First-principles data

Li3TaO4 (space group Pmn21)
functional: PBE0
calculated band gap: 7.76 eV
expt.: Li3TaO4 (alloy, Fm-3m): band gap = 4.65 eV

manganese oxide Mn15O16 (space group I41/amd, No. 141)
functional: r2SCAN+U
mass density: 5.19 g/cc
decomposition energy (negative if stable): 14 meV/atom